Relaxed structures from a DFT study of interstitial Pd in HfZrO4 (Cmmm)

They can include metastable forms and reference structures, such as a clean host or a free molecule. Learned potentials proposed many of the starting structures, and made any amorphous part.

A periodic cell (Hf24O96PdZr24, charge +1, atomic moments summing to 1 μB), relaxed in r2SCAN:
145
Lattice="-13.71 0 0 -6.855 -6.8707 9.7154 -6.855 6.8707 9.7154" pbc="T T T"
O -8.929 -0.018 0.031
Hf -6.848 0.004 0.004
O -4.78 0.003 0.007
O -2.094 -0.002 0.006
Hf -0.01 0.006 0.007
Zr -10.314 0.003 1.632
Zr -3.425 0.001 1.627
O -15.791 0.03 3.236
Hf -13.714 0.01 3.243
O -11.633 0.008 3.247
O -8.944 0.008 3.227
Hf -6.862 0.003 3.227
O -4.777 0.014 3.244
Zr -6.888 -3.419 4.833
O -17.081 -2.065 4.808
O -6.886 -1.323 4.84
O -10.273 -2.112 4.857
O -13.694 -1.317 4.85
Zr -10.276 0.004 4.863
Zr -3.428 0.053 4.853
O -13.713 1.328 4.862
O -6.854 1.307 4.867
O -17.133 2.137 4.868
O -10.273 2.115 4.862
Zr -13.711 3.439 4.863
Zr -6.848 3.39 4.852
O -14.988 -3.364 6.467
O -12.341 -3.441 6.482
Hf -10.279 -3.435 6.477
O -8.194 -3.439 6.469
Hf -16.982 -3.235 6.461
O -5.487 -3.14 6.498
O -15.792 -0.01 6.475
Hf -13.704 0.001 6.476
O -11.624 0.001 6.479
O -8.933 0.001 6.476
Hf -6.855 -0.027 6.477
O -4.774 -0.013 6.476
O -15.053 3.441 6.476
O -12.362 3.442 6.479
Hf -10.283 3.442 6.476
Hf -17.132 3.471 6.475
O -8.194 3.454 6.475
O -5.502 3.458 6.477
O -6.974 -5.574 8.08
O -13.717 -5.541 8.1
O -10.268 -4.757 8.1
O -17.013 -4.724 8.079
Zr -13.673 -3.43 8.115
Zr -6.93 -3.388 8.13
O -17.081 -2.072 8.133
O -10.265 -2.112 8.098
O -13.699 -1.319 8.101
O -6.91 -1.308 8.123
Zr -17.138 0.044 8.099
Zr -10.275 0.005 8.094
O -13.713 1.327 8.091
O -6.851 1.313 8.085
O -17.136 2.13 8.084
O -10.273 2.116 8.09
Zr -13.712 3.438 8.093
Zr -6.849 3.398 8.1
O -17.072 4.75 8.125
O -10.287 4.762 8.1
O -6.906 5.514 8.134
O -13.723 5.555 8.098
O -19.214 -3.454 9.679
Hf -17.122 -3.434 9.722
O -15.038 -3.427 9.721
O -12.351 -3.431 9.723
Hf -10.283 -3.431 9.72
O -8.202 -3.408 9.746
Hf -20.573 0.018 9.732
O -18.487 0.014 9.711
O -15.791 0.026 9.718
Hf -13.713 0.006 9.708
O -11.632 0.006 9.708
O -8.945 0.017 9.73
O -19.208 3.43 9.711
Hf -17.123 3.422 9.732
O -15.041 3.424 9.73
O -12.354 3.437 9.707
Hf -10.272 3.436 9.708
O -8.195 3.417 9.718
O -20.554 -5.543 11.33
O -13.708 -5.544 11.331
O -17.142 -4.756 11.33
O -10.279 -4.755 11.33
Zr -20.526 -3.431 11.347
Zr -13.705 -3.429 11.342
O -17.134 -2.113 11.336
O -10.295 -2.105 11.337
O -20.553 -1.319 11.333
O -13.709 -1.317 11.332
Zr -17.134 -0.003 11.327
Zr -10.309 0.004 11.325
O -20.57 1.331 11.345
O -13.701 1.327 11.335
O -17.126 2.111 11.345
O -10.285 2.115 11.334
Zr -20.561 3.445 11.328
Zr -13.676 3.439 11.324
O -17.143 4.761 11.333
O -10.278 4.761 11.33
O -13.692 5.547 11.337
O -20.561 5.555 11.336
O -21.896 -3.439 12.942
Hf -10.268 -3.431 12.943
O -22.652 -0.009 12.946
O -18.497 0.001 12.938
Hf -13.722 0.012 12.941
O -19.198 3.442 12.939
O -15.043 3.45 12.946
Hf -10.264 3.433 12.94
O -15.05 -3.458 12.951
O -19.208 -3.436 12.963
Hf -17.127 -3.439 12.959
O -12.353 -3.441 12.96
Hf -20.57 0.002 12.953
O -15.806 0.005 12.956
O -11.634 0.022 12.981
O -21.889 3.441 12.954
Hf -17.127 3.441 12.954
O -12.352 3.42 12.98
O -13.762 -1.362 14.523
O -23.95 -2.106 14.554
O -17.147 -2.111 14.566
O -20.568 -1.316 14.573
Zr -23.954 -0.007 14.55
Zr -17.188 0 14.552
O -20.563 1.331 14.571
O -13.759 1.293 14.593
O -17.133 2.112 14.572
O -23.928 2.15 14.587
Zr -20.51 3.443 14.551
O -11.641 -0.303 16.211
Hf -13.861 -0.195 16.177
O -15.853 -0.063 16.182
O -22.647 0.013 16.185
Hf -20.563 0.007 16.192
O -18.5 0.014 16.197
Pd -11.988 1.713 16.406
Zr -23.911 -0.044 17.845
Zr -17.169 0.002 17.83
O -25.336 0.024 19.394

A periodic cell (Hf24O96PdZr24, charge +1, atomic moments summing to 1 μB), relaxed in r2SCAN:
145
Lattice="-13.71 0 0 -6.855 -6.8707 9.7154 -6.855 6.8707 9.7154" pbc="T T T"
O -11.611 0.001 0.015
Zr -10.244 0.003 1.619
Zr -3.218 0.163 1.605
Hf -13.673 -0.004 3.242
O -11.616 -0.002 3.221
O -4.753 0.12 3.217
O -15.759 0.043 3.281
O -8.95 0.064 3.272
Hf -6.897 0.073 3.271
O -3.455 -2.117 4.826
O -6.83 -1.321 4.826
Zr -13.688 -3.445 4.872
O -10.298 -2.108 4.853
O -13.698 -1.329 4.854
Zr -10.307 0.009 4.872
Zr -3.447 0.007 4.865
O -13.689 1.32 4.859
O -6.877 1.328 4.887
O -17.132 2.125 4.86
O -10.294 2.122 4.87
Zr -13.712 3.429 4.85
Zr -6.855 3.439 4.862
Hf -17.132 -3.412 6.49
O -15.054 -3.423 6.473
O -12.357 -3.444 6.489
Hf -10.274 -3.438 6.469
O -8.195 -3.437 6.474
O -5.505 -3.43 6.477
O -15.799 0 6.473
Hf -13.72 0.002 6.47
O -11.637 0.007 6.489
O -8.94 -0.013 6.473
Hf -6.861 -0.025 6.49
O -4.779 -0.007 6.476
Hf -17.131 3.431 6.486
O -15.05 3.434 6.48
O -12.36 3.441 6.472
O -5.505 3.433 6.47
Hf -10.278 3.459 6.466
O -8.202 3.451 6.481
O -13.722 -5.554 8.084
O -6.83 -5.55 8.095
O -17.143 -4.75 8.088
O -10.282 -4.743 8.098
Zr -13.712 -3.441 8.095
Zr -6.853 -3.442 8.101
O -17.14 -2.108 8.103
O -10.279 -2.098 8.081
O -13.715 -1.338 8.081
O -6.854 -1.33 8.103
Zr -17.141 0.005 8.101
Zr -10.281 0.004 8.095
O -13.71 1.307 8.1
O -6.85 1.313 8.087
O -17.164 2.113 8.095
O -10.274 2.117 8.084
Zr -13.684 3.426 8.085
Zr -6.846 3.426 8.086
O -17.153 4.762 8.101
O -10.306 4.761 8.12
O -13.687 5.544 8.12
O -6.841 5.542 8.101
O -15.793 -6.831 9.69
Hf -13.725 -6.829 9.69
O -11.605 -6.806 9.735
O -8.898 -6.824 9.661
O -19.219 -3.441 9.72
Hf -17.138 -3.438 9.72
O -15.054 -3.441 9.714
O -12.361 -3.435 9.714
Hf -10.281 -3.386 9.692
O -8.201 -3.421 9.71
Hf -13.712 -0.051 9.692
Hf -20.566 0.001 9.719
O -18.485 0.004 9.72
O -15.793 -0.016 9.709
O -11.633 -0.002 9.714
O -8.94 0.005 9.714
O -19.237 3.433 9.731
Hf -17.183 3.438 9.71
O -15.095 3.388 9.661
O -12.388 3.379 9.741
Hf -10.268 3.394 9.69
O -8.201 3.393 9.689
Hf -20.521 6.866 9.71
O -20.589 -5.553 11.333
O -13.709 -5.549 11.329
O -17.134 -4.759 11.333
O -10.225 -4.698 11.327
Zr -20.567 -3.431 11.334
Zr -13.709 -3.435 11.335
O -17.136 -2.114 11.336
O -10.292 -2.094 11.338
O -20.568 -1.322 11.336
O -13.701 -1.342 11.338
Zr -17.136 -0.006 11.333
Zr -10.285 -0.002 11.335
O -20.57 1.322 11.333
O -13.77 1.261 11.327
O -17.114 2.116 11.333
O -10.284 2.112 11.328
Zr -13.924 3.271 11.324
Zr -20.606 3.432 11.334
O -17.117 4.759 11.334
O -9.989 4.761 11.349
O -20.587 5.545 11.334
O -14.003 5.544 11.352
Pd -11.996 5.151 11.522
O -19.219 -3.442 12.949
O -18.484 0.006 12.948
O -12.388 3.307 12.935
O -19.234 3.436 12.937
O -21.913 -3.426 12.957
Hf -17.139 -3.44 12.951
O -15.054 -3.447 12.956
O -12.361 -3.443 12.957
Hf -10.282 -3.399 12.975
O -22.65 0.01 12.956
Hf -20.565 0.004 12.951
O -15.79 -0.01 12.956
Hf -13.711 -0.037 12.975
O -11.632 0.006 12.957
O -21.9 3.371 12.987
Hf -17.178 3.439 12.958
O -15.091 3.392 12.999
Hf -10.244 3.36 12.987
O -23.991 -2.105 14.584
O -17.137 -2.107 14.566
O -20.566 -1.329 14.566
O -13.712 -1.333 14.583
Zr -23.993 -0.006 14.577
Zr -17.137 0.005 14.565
O -20.555 1.312 14.585
O -13.717 1.308 14.576
O -23.972 2.105 14.602
O -17.16 2.114 14.574
Zr -13.69 3.426 14.582
O -22.647 -0.017 16.197
Hf -20.57 -0.024 16.181
O -18.488 -0.007 16.187
O -15.798 0 16.194
Hf -13.718 0.002 16.201
O -11.633 0.002 16.186
Zr -24.002 0.008 17.802
Zr -17.164 0.009 17.799

A periodic cell (Hf12O48PdZr12, charge +1, atomic moments summing to 1 μB), relaxed in r2SCAN with forces of up to 0.11 eV/Å left:
73
Lattice="6.855 -6.8707 0 -6.855 -6.8707 0 0 0 -9.7154" pbc="T T T"
O -1.366 -10.341 -9.679
Hf -6.835 -6.871 -9.705
O -4.758 -6.84 -9.709
O 4.784 -6.848 -9.675
O -3.46 -8.945 -8.163
Zr 0.049 -10.272 -8.127
O 3.36 -8.99 -8.123
O 0.055 -8.193 -8.122
Zr 3.367 -6.881 -8.119
Zr -3.371 -6.826 -8.119
O 0.013 -5.571 -8.084
O -3.433 -4.747 -8.088
O 3.264 -4.725 -8.103
Zr -0.045 -3.49 -8.125
O 0.051 -1.369 -8.138
O 0.027 -12.45 -8.028
O 1.336 -10.317 -6.485
Hf 3.416 -10.275 -6.484
Hf -3.584 -10.095 -6.501
O -1.367 -10.006 -6.476
O 4.792 -7.187 -6.48
O -4.704 -6.975 -6.484
O -2.057 -6.89 -6.472
Hf 0.008 -6.919 -6.471
O 2.088 -6.877 -6.471
Pd 5.14 -5.162 -6.477
O -1.373 -3.433 -6.484
O 1.274 -3.347 -6.471
Hf 0.154 -0.228 -6.455
O 0.161 -12.469 -4.852
O 0.003 -5.576 -4.867
O -3.443 -4.752 -4.871
O 3.397 -4.743 -4.928
Zr 0.057 -10.313 -4.837
O -3.482 -8.954 -4.817
O 3.37 -9.001 -4.833
O 0.064 -8.204 -4.833
Zr 3.376 -6.922 -4.829
Zr -3.385 -6.833 -4.83
Zr -0.059 -3.497 -4.838
O 0.03 -1.377 -4.793
O -1.359 -10.347 -3.281
O 4.791 -6.853 -3.276
Hf 3.405 -3.453 -3.251
O 1.326 -10.306 -3.204
Hf 3.405 -10.327 -3.22
Hf -6.825 -6.869 -3.226
O -4.746 -6.871 -3.222
O -2.06 -6.869 -3.232
Hf 0.017 -6.886 -3.224
O 2.101 -6.875 -3.212
O -1.374 -3.454 -3.234
O 1.327 -3.484 -3.247
O -0.013 -12.426 -1.609
Zr -0.068 -10.318 -1.62
O -3.43 -9.001 -1.641
O 3.446 -8.986 -1.623
O -0.02 -8.21 -1.617
Zr -3.426 -6.889 -1.613
Zr 3.493 -6.877 -1.619
O 0.008 -5.554 -1.622
O -3.438 -4.771 -1.618
O 3.438 -4.769 -1.631
Zr -0.004 -3.435 -1.625
O 0 -1.324 -1.599
O 1.325 -10.32 -0.028
Hf 3.409 -10.309 -0.015
O -2.056 -6.87 -0.006
Hf 0.02 -6.868 -0.019
O 2.099 -6.889 -0.036
O -1.37 -3.454 -0.007
O 1.316 -3.453 -0.018
Hf 3.396 -3.455 -0.014

A periodic cell (Hf12O48PdZr12, charge +4), relaxed in HSE06 with forces of up to 0.12 eV/Å left:
73
Lattice="6.855 -6.8707 0 -6.855 -6.8707 0 0 0 -9.7154" pbc="T T T"
Hf -6.802 -6.906 -9.674
O -2.12 -6.819 -9.695
Hf -0.114 -6.735 -9.675
Hf -3.333 -3.563 -9.675
O -1.327 -3.479 -9.695
Hf 3.355 -3.393 -9.675
O -1.386 -10.326 -9.618
O 4.794 -6.844 -9.617
O 0.087 -12.343 -8.141
Zr 0.01 -10.228 -8.073
O -3.438 -9.009 -8.055
O 3.41 -9.019 -8.13
O -0.003 -8.15 -8.13
Zr -3.461 -6.92 -8.07
Zr 3.398 -6.942 -8.073
O 0.057 -5.509 -8.089
O -3.505 -4.789 -8.089
O 3.324 -4.824 -8.141
Zr 0.012 -3.377 -8.068
O -0.011 -1.289 -8.055
Hf -0.001 -13.629 -6.479
O -1.302 -10.308 -6.479
Hf 3.422 -10.306 -6.479
O 1.326 -10.237 -6.478
O -4.783 -6.873 -6.479
O -2.105 -6.857 -6.479
Hf -0.015 -6.861 -6.479
O 2.082 -6.932 -6.479
O 4.709 -6.859 -6.478
Hf 3.408 -3.539 -6.479
O -1.343 -3.441 -6.479
O 1.336 -3.425 -6.479
Zr 0.009 -10.226 -4.885
O -3.436 -9.009 -4.902
Zr -3.46 -6.92 -4.888
Zr 3.398 -6.94 -4.885
O 0.058 -5.509 -4.869
O -3.503 -4.789 -4.869
Zr 0.012 -3.378 -4.889
O -0.009 -1.289 -4.904
O 0.084 -12.344 -4.817
O 3.41 -9.018 -4.827
O -0.003 -8.15 -4.827
O 3.321 -4.824 -4.817
O -1.386 -10.325 -3.34
Hf -6.802 -6.905 -3.284
O -2.12 -6.818 -3.262
O 4.794 -6.843 -3.341
Hf -0.114 -6.734 -3.282
Hf -3.333 -3.563 -3.283
O -1.327 -3.478 -3.262
Hf 3.355 -3.393 -3.282
O -4.759 -6.915 -3.226
O 1.311 -3.381 -3.227
O 1.339 -10.036 -2.974
O 2.069 -7.132 -2.973
O -0.14 -12.446 -1.621
Zr -0.393 -10.475 -1.621
O -3.364 -8.985 -1.621
O 3.611 -8.968 -1.621
Pd 1.705 -8.583 -1.621
O -0.202 -8.198 -1.621
Zr -3.439 -6.902 -1.621
Zr 3.804 -6.694 -1.621
O 0 -5.511 -1.621
O -3.447 -4.786 -1.621
O 3.539 -4.725 -1.621
Zr -0.007 -3.396 -1.621
O -0.083 -1.313 -1.621
O 1.339 -10.036 -0.269
O 2.07 -7.132 -0.268
O -4.759 -6.915 -0.017
O 1.311 -3.381 -0.015

A periodic cell (Hf12O48PdZr12, charge +3, net moment 1 μB), relaxed in HSE06:
73
Lattice="6.855 -6.8707 0 -6.855 -6.8707 0 0 0 -9.7154" pbc="T T T"
Hf -6.807 -6.914 -9.679
O -2.111 -6.82 -9.694
Hf -0.079 -6.748 -9.673
Hf -3.369 -3.55 -9.673
O -1.337 -3.478 -9.694
Hf 3.36 -3.383 -9.678
O -1.387 -10.328 -9.632
O 4.794 -6.841 -9.633
O 0.067 -12.37 -8.13
Zr 0.022 -10.257 -8.087
O -3.441 -8.991 -8.063
O 3.405 -9.003 -8.132
O 0.003 -8.166 -8.132
Zr -3.458 -6.903 -8.073
Zr 3.387 -6.912 -8.087
O 0.035 -5.518 -8.078
O -3.482 -4.779 -8.077
O 3.342 -4.799 -8.13
Zr 0.01 -3.394 -8.073
O -0.007 -1.306 -8.063
Hf -0.018 -13.656 -6.479
O -1.308 -10.312 -6.479
O 1.33 -10.251 -6.478
Hf 3.425 -10.281 -6.478
O -4.783 -6.869 -6.479
O -2.104 -6.868 -6.479
Hf -0.017 -6.887 -6.479
O 2.077 -6.917 -6.479
O 4.716 -6.857 -6.479
Hf 3.425 -3.512 -6.479
O -1.343 -3.429 -6.479
O 1.336 -3.428 -6.479
Zr 0.02 -10.256 -4.87
O -3.44 -8.992 -4.894
Zr -3.458 -6.903 -4.885
Zr 3.385 -6.911 -4.87
O 0.035 -5.518 -4.88
O -3.482 -4.779 -4.88
Zr 0.011 -3.394 -4.885
O -0.006 -1.306 -4.894
O 0.066 -12.37 -4.827
O 3.405 -9.003 -4.825
O 0.003 -8.165 -4.825
O 3.341 -4.798 -4.828
O -1.386 -10.327 -3.325
Hf -6.807 -6.914 -3.279
O -2.11 -6.819 -3.264
O 4.795 -6.841 -3.326
Hf -0.078 -6.747 -3.284
Hf -3.368 -3.549 -3.284
O -1.336 -3.478 -3.264
Hf 3.36 -3.383 -3.279
O -4.756 -6.898 -3.225
O 1.309 -3.399 -3.225
O 1.317 -10.16 -3.061
O 2.092 -7.003 -3.064
O -0.13 -12.463 -1.621
Zr -0.343 -10.485 -1.62
O -3.385 -8.97 -1.621
O 3.61 -8.964 -1.621
Pd 1.704 -8.584 -1.621
O -0.202 -8.204 -1.621
Zr -3.419 -6.888 -1.621
Zr 3.751 -6.683 -1.622
O -0.007 -5.519 -1.621
O -3.44 -4.778 -1.621
O 3.536 -4.706 -1.621
Zr -0.028 -3.409 -1.621
O -0.062 -1.327 -1.621
O 1.316 -10.165 -0.178
O 2.091 -7.008 -0.181
O -4.756 -6.898 -0.017
O 1.309 -3.399 -0.017

A periodic cell (Hf12O48PdZr12, charge +2), relaxed in HSE06:
73
Lattice="6.855 -6.8707 0 -6.855 -6.8707 0 0 0 -9.7154" pbc="T T T"
O 2.112 -6.868 -9.674
O 4.764 -6.843 -9.694
O -3.441 -8.964 -8.153
O -0.021 -12.412 -8.073
Zr -0.049 -10.3 -8.137
O 3.493 -8.953 -8.072
O -0.006 -8.191 -8.121
Zr -3.397 -6.858 -8.133
Zr 3.424 -6.841 -8.092
O -0.015 -5.539 -8.126
O -3.425 -4.768 -8.128
O 3.464 -4.745 -8.07
Zr 0.005 -3.446 -8.127
O -0.04 -1.326 -8.117
O 1.38 -10.301 -6.585
Hf -3.429 -10.193 -6.532
O -1.291 -10.129 -6.505
Hf -6.776 -6.943 -6.523
O -4.746 -6.907 -6.511
O -2.104 -6.871 -6.475
O 2.067 -6.91 -6.519
Hf -0.043 -6.832 -6.528
Hf -3.373 -3.494 -6.519
O -1.318 -3.451 -6.48
O 1.34 -3.379 -6.512
O 4.779 -6.677 -6.262
O 0.208 -12.403 -4.863
Zr 0.261 -10.124 -4.934
O -3.434 -8.968 -4.859
O 3.31 -9.04 -4.884
O 0.105 -8.135 -4.855
Zr -3.46 -6.861 -4.856
O 0.018 -5.527 -4.879
Pd 5.138 -5.152 -4.873
O -3.455 -4.777 -4.862
O 3.213 -4.774 -4.879
Zr 0.025 -3.443 -4.885
O -0.003 -1.337 -4.881
Zr 3.161 -7.05 -4.804
O -1.358 -10.5 -3.482
O -2.119 -6.852 -3.259
O -1.332 -3.433 -3.265
O 1.352 -10.266 -3.22
O 4.707 -7.046 -3.236
O -4.777 -6.925 -3.227
O 2.04 -6.873 -3.155
Hf -0.064 -6.809 -3.221
Hf -3.392 -3.474 -3.213
O 1.311 -3.4 -3.228
Hf 3.342 -3.363 -3.219
Hf -0.007 -0.11 -3.211
O -0.046 -12.432 -1.669
O -0.074 -8.222 -1.668
O 3.442 -4.763 -1.666
Zr -0.005 -10.334 -1.645
O -3.395 -8.981 -1.623
O 3.425 -8.984 -1.619
Zr -3.441 -6.859 -1.614
Zr 3.467 -6.875 -1.598
O -0.012 -5.537 -1.611
O -3.421 -4.765 -1.613
Zr -0.039 -3.445 -1.608
O 0.006 -1.339 -1.588
O 1.306 -10.308 -0.066
Hf 0.002 -13.7 -0.001
O -1.344 -10.332 -0.045
Hf 3.413 -10.266 -0.003
O -2.089 -6.876 -0.019
Hf 0.004 -6.909 -0.021
O -4.768 -6.85 -0.007
O 1.332 -3.454 -0.018
Hf 3.417 -3.476 -0.02
O -1.347 -3.428 -0.005

A periodic cell (Hf12O48PdZr12, charge +1, net moment 1 μB), relaxed in HSE06 with forces of up to 0.21 eV/Å left:
73
Lattice="6.855 -6.8707 0 -6.855 -6.8707 0 0 0 -9.7154" pbc="T T T"
Hf -3.409 -10.285 -9.698
O -1.317 -10.306 -9.684
O -4.78 -6.874 -9.71
O -2.117 -6.872 -9.701
Hf -0.025 -6.877 -9.705
O 4.745 -6.867 -9.692
Hf 6.841 -6.858 -9.701
O 1.358 -3.418 -9.71
O 0.022 -12.397 -8.094
Zr 0.06 -10.295 -8.096
O -3.418 -8.963 -8.096
O 3.415 -8.965 -8.108
O 0.015 -8.194 -8.086
Zr -3.426 -6.852 -8.092
Zr 3.37 -6.864 -8.097
O 0.001 -5.544 -8.076
O 3.408 -4.762 -8.1
O -3.425 -4.745 -8.118
Zr 0.001 -3.437 -8.101
O -0.007 -1.326 -8.098
Hf -3.411 -10.301 -6.492
O -1.315 -10.293 -6.502
O -4.783 -6.87 -6.483
O -2.106 -6.902 -6.471
Hf -0.016 -6.875 -6.463
O 4.748 -6.853 -6.51
Hf 6.839 -6.875 -6.496
Hf -3.399 -3.412 -6.489
O -1.308 -3.417 -6.493
O 1.356 -3.415 -6.484
O 1.35 -10.272 -6.443
O 2.088 -6.892 -6.44
O -0.053 -12.413 -4.884
Zr -0.051 -10.343 -4.888
O 3.579 -9.005 -4.857
Zr -3.481 -6.914 -4.881
Zr 3.491 -6.853 -4.883
O -0.048 -5.494 -4.9
O -3.397 -4.801 -4.923
O 3.493 -4.756 -4.885
Zr 0.043 -3.381 -4.887
O -3.423 -8.986 -4.849
O -0.015 -8.172 -4.782
O -0.011 -1.308 -4.846
Hf -3.27 -3.65 -3.26
Hf -0.005 -13.694 -3.234
O 1.352 -10.595 -3.237
O -1.325 -10.296 -3.245
Pd 1.715 -8.58 -3.239
O -4.783 -6.853 -3.234
O 4.756 -6.864 -3.233
O -2.159 -6.767 -3.246
Hf -0.155 -6.638 -3.219
O 2.078 -6.565 -3.242
O -1.266 -3.521 -3.233
Hf 3.435 -3.466 -3.246
O 1.358 -3.436 -3.244
O 3.445 -8.987 -1.696
O -0.063 -12.404 -1.594
Zr -0.06 -10.306 -1.596
O -3.414 -8.981 -1.632
O -0.149 -8.154 -1.621
Zr -3.468 -6.907 -1.592
Zr 3.481 -6.817 -1.591
O -0.028 -5.488 -1.555
O -3.377 -4.794 -1.578
O 3.483 -4.746 -1.595
Zr 0.056 -3.375 -1.598
O -0.002 -1.303 -1.63
O 1.342 -10.267 -0.039
Hf 3.446 -10.285 -0.015
O 2.081 -6.887 -0.035
O -1.318 -3.387 -0.008

A periodic cell (Hf12O48PdZr12), relaxed in HSE06 with forces of up to 0.21 eV/Å left:
73
Lattice="6.855 -6.8707 0 -6.855 -6.8707 0 0 0 -9.7154" pbc="T T T"
Hf -3.427 -10.285 -9.702
O -1.337 -10.347 -9.68
O 1.33 -10.347 -9.713
O -2.117 -6.821 -9.694
O 2.093 -6.827 -9.714
O 4.76 -6.829 -9.681
O -1.315 -3.478 -9.694
Hf -0.006 -0.019 -9.702
O 0.017 -12.422 -8.092
Zr 0.035 -10.31 -8.093
O -3.425 -8.962 -8.099
O 3.418 -8.97 -8.114
O 0.005 -8.203 -8.114
Zr -3.444 -6.854 -8.097
Zr 3.388 -6.863 -8.092
O -0.01 -5.546 -8.082
O -3.421 -4.757 -8.083
O 3.406 -4.752 -8.091
Zr 0.012 -3.449 -8.095
O -0.007 -1.342 -8.099
Hf -3.404 -10.302 -6.481
O -1.321 -10.312 -6.49
O 1.345 -10.293 -6.462
Hf 3.443 -10.279 -6.484
O -4.784 -6.868 -6.475
O -2.116 -6.892 -6.487
Hf -0.021 -6.895 -6.483
O 2.077 -6.881 -6.462
O 4.745 -6.864 -6.491
Hf 6.828 -6.871 -6.482
O -1.316 -3.41 -6.486
O 1.353 -3.434 -6.475
O -0.049 -12.427 -4.878
Zr -0.005 -10.308 -4.857
O -3.427 -8.97 -4.852
O 3.471 -8.988 -4.859
O -0.049 -8.186 -4.86
Zr -3.456 -6.874 -4.872
Zr 3.429 -6.864 -4.86
O -0.05 -5.529 -4.895
O -3.378 -4.774 -4.898
O 3.471 -4.748 -4.877
Zr 0.026 -3.428 -4.871
O -0.004 -1.333 -4.852
O 1.338 -10.584 -3.304
O -2.133 -6.812 -3.256
Hf -0.081 -6.786 -3.26
O 2.088 -6.6 -3.301
Hf -3.353 -3.519 -3.26
O -1.299 -3.491 -3.256
Hf 0.002 -13.737 -3.249
O -1.339 -10.306 -3.245
O -4.775 -6.865 -3.235
O 4.762 -6.867 -3.246
O 1.345 -3.437 -3.235
Hf 3.422 -3.437 -3.249
Pd 1.705 -8.595 -2.438
O -0.062 -12.44 -1.604
Zr -0.071 -10.376 -1.601
O -3.421 -8.969 -1.623
O 3.688 -8.982 -1.564
O -0.268 -8.19 -1.561
Zr -3.43 -6.881 -1.611
Zr 3.49 -6.801 -1.602
O -0.008 -5.526 -1.615
O -3.422 -4.776 -1.613
O 3.486 -4.735 -1.605
Zr -0.001 -3.422 -1.612
O -0.011 -1.335 -1.623
O -4.776 -6.872 -0.011
Hf -0.018 -6.853 -0.004
Hf -3.416 -3.451 -0.002
O 1.343 -3.432 -0.01

A periodic cell (Hf12O48PdZr12, charge -1, net moment 1 μB), relaxed in HSE06 with forces of up to 0.14 eV/Å left:
73
Lattice="6.855 -6.8707 0 -6.855 -6.8707 0 0 0 -9.7154" pbc="T T T"
O -1.333 -10.351 -9.679
O 1.352 -10.355 -9.681
Hf -3.413 -10.302 -9.71
Hf 6.838 -6.872 -9.709
O -2.132 -6.79 -9.682
Hf -0.026 -6.843 -9.712
O 2.072 -6.822 -9.685
O 4.756 -6.821 -9.675
Hf -3.404 -3.461 -9.714
O -1.298 -3.516 -9.678
O 0.024 -12.425 -8.087
Zr 0.032 -10.307 -8.099
O -3.427 -8.961 -8.107
O 3.428 -8.975 -8.11
O -0.006 -8.2 -8.111
Zr -3.458 -6.856 -8.094
Zr 3.39 -6.869 -8.097
O -0.013 -5.539 -8.068
O -3.415 -4.767 -8.067
O 3.397 -4.751 -8.088
Zr 0.028 -3.449 -8.09
O -0.004 -1.343 -8.106
Hf -3.405 -10.292 -6.481
O -1.331 -10.318 -6.508
O 1.344 -10.293 -6.463
Hf 3.44 -10.285 -6.475
O -4.787 -6.869 -6.467
O -2.12 -6.894 -6.487
Hf -0.02 -6.891 -6.478
O 2.076 -6.882 -6.461
O 4.751 -6.856 -6.504
Hf 6.825 -6.882 -6.48
O -1.313 -3.411 -6.488
O 1.356 -3.434 -6.464
O -0.075 -12.438 -4.888
Zr -0.023 -10.316 -4.865
O -3.429 -8.967 -4.851
O 3.492 -8.974 -4.884
O -0.067 -8.199 -4.881
Zr -3.449 -6.866 -4.864
Zr 3.441 -6.859 -4.864
O -0.06 -5.533 -4.893
O -3.374 -4.771 -4.891
O 3.499 -4.738 -4.888
Zr 0.012 -3.436 -4.864
O -0.002 -1.337 -4.851
O 1.331 -10.626 -3.364
O 2.088 -6.545 -3.358
O -2.13 -6.826 -3.254
Hf -0.062 -6.815 -3.251
O -1.304 -3.477 -3.255
Hf -0.003 -13.726 -3.247
O -1.34 -10.296 -3.243
O -4.774 -6.871 -3.236
O 4.763 -6.879 -3.245
Hf -3.375 -3.481 -3.25
O 1.341 -3.434 -3.236
Hf 3.425 -3.449 -3.244
Pd 1.713 -8.581 -2.48
O -0.034 -12.434 -1.609
Zr -0.025 -10.338 -1.609
O -3.425 -8.971 -1.621
Zr -3.423 -6.881 -1.612
Zr 3.457 -6.84 -1.608
O -0.003 -5.525 -1.619
O -3.435 -4.777 -1.62
O 3.461 -4.743 -1.608
Zr -0.011 -3.422 -1.612
O -0.009 -1.331 -1.621
O 3.778 -9.001 -1.513
O -0.337 -8.172 -1.521
O -4.779 -6.875 -0.011
O 1.347 -3.429 -0.012
